r2SCAN+rVV10 run on KAgI2 (Pna21) finished: mean atomic volume = 36.8 Å³/atom
r2SCAN+rVV10 run on UZrO5 (#15) finished: mean atomic volume = 14.4 Å³/atom
r²SCAN run on GdRuSi (#129) finished: mean atomic volume = 19.6 Å³/atom; vs measured: volume = 19.11 Å³/atom (diffraction)
GGA-PBE run on Sr2CaRuO6 (#225) finished: mean atomic volume = 14.1 Å³/atom
GGA-PBE run on FeCo3 (#221) finished: mean atomic volume = 11.1 Å³/atom
GGA-PBE run on Hf4Os7Sb6 (Im-3m) finished: mean atomic volume = 18.5 Å³/atom
r²SCAN run on BaAg2Si2 (#139) finished: mean atomic volume = 21.8 Å³/atom
r²SCAN run on TlAgF6 (#14) finished: mean atomic volume = 14.2 Å³/atom
r2SCAN+U run on NiCoO2 (#123) finished: mean atomic volume = 9.4 Å³/atom
r²SCAN run on lithium hexafluoroiridate(IV) (#162) finished: mean atomic volume = 10.4 Å³/atom
r²SCAN run on BaCd2 (P63/mmc) finished: mean atomic volume = 30.0 Å³/atom
r2SCAN+U run on rhodium oxyhydroxide (#31) finished: mean atomic volume = 8.2 Å³/atom
r²SCAN run on HgCo2O4 (#227) finished: mean atomic volume = 10.6 Å³/atom
r²SCAN run on AgTe3 (P21/c) finished: mean atomic volume = 35.9 Å³/atom; vs measured: AgTe3 (R3m): volume = 28.44 Å³/atom (diffraction)
r²SCAN run on Ba2CaBN3 (P4/mmm) finished: mean atomic volume = 19.0 Å³/atom
r²SCAN run on U3P2S (P-3m1) finished: mean atomic volume = 22.8 Å³/atom
r²SCAN run on LaCrSe3 (#62) finished: mean atomic volume = 23.6 Å³/atom
r²SCAN run on UPtAs (#194) finished: mean atomic volume = 21.2 Å³/atom
HSEsol run on YAgTe2 (#166) finished: mean atomic volume = 28.1 Å³/atom
GGA-PBE run on ZnBeO2 (Pna21) finished: mean atomic volume = 9.3 Å³/atom
r²SCAN run on lithium aluminum oxide (#12) finished: mean atomic volume = 7.8 Å³/atom; vs measured: LiAlO2 (P41212): volume = 10.52 Å³/atom (diffraction)
GGA-PBE run on BiAsTe (#11) finished: mean atomic volume = 31.6 Å³/atom
r2SCAN+U run on Co2Nb4O13 (P-1) finished: mean atomic volume = 13.1 Å³/atom
GGA-PBE run on CeGa6 (#125) finished: mean atomic volume = 20.0 Å³/atom; vs measured: volume = 20.07 Å³/atom (diffraction)
r²SCAN run on Eu3BO6 (Cmc21) finished: mean atomic volume = 12.9 Å³/atom
r²SCAN run on Ti2RuOs (#225) finished: mean atomic volume = 14.5 Å³/atom
r²SCAN run on La2U2O9 (P-3m1) finished: mean atomic volume = 14.0 Å³/atom
r²SCAN run on BaSrThO4 (#26) finished: mean atomic volume = 18.2 Å³/atom
r²SCAN run on Ra2MgTeO6 (#186) finished: mean atomic volume = 14.8 Å³/atom
r²SCAN run on Cs2La(N3)Te2 (#164) finished: mean atomic volume = 35.9 Å³/atom
r²SCAN run on LaTcAsO (#129) finished: mean atomic volume = 18.5 Å³/atom
r²SCAN run on LuVO3 (#9) finished: mean atomic volume = 11.4 Å³/atom